DFT results

Crystal	Space group	Method	Volume [Å³/atom]	measured
YGe2	I41/amd	r²SCAN	21.6	-
Rb3HfAsS2	Cm	PBE	34.3	-
Ge2Cl	P-3m1	r2SCAN+D4	26.0	-
Sr(HF)2(HF2)F	P1	r²SCAN	11.6	-
Lu3Ir	Pnma	r2SCAN+rVV10	24.1	-
CaZn2Al2	I4/mmm	PBEsol	18.7	-
ScC	Immm	r²SCAN	13.0	-
PtSbTe	P3m1	r2SCAN+rVV10	24.2	-
InCl3	C2/m	optB86b-vdW	26.7	-
Na2Ba2TeF4	Cmmm	r2SCAN+rVV10	20.4	-
Ba2CaSeO6	Fm-3m	r²SCAN	13.8	-
RbBS2	R3m	r2SCAN+rVV10	28.5	RbBS2 (R-3c): volume = 26.48 Å³/atom (diffraction)